DFT results

At the PET-OMAD-S (machine-learned potential) level, anosovite-type Ta3N5 (under biaxial strain of +1.5% in the (010) plane) shows an average volume per atom of 12.9 Å³ per atom. Experimentally, unstrained Ta3N5 (Cmcm) has a volume of 12.73 Å³/atom (diffraction).
According to r²SCAN, Na4AuIBrCl in P2/m, monoclinic has a m_e* of 0.35 m_e.
At the r²SCAN level, GeHf3C3Sn in Amm2, orthorhombic shows an electronic DOS in a window of about ±0.2 eV centered on the Fermi energy of 0.331 states/eV per atom.
According to HSE12s+SOC, Hf2InN in R3m, rhombohedral has a calculated electronic band gap of 0.00 eV.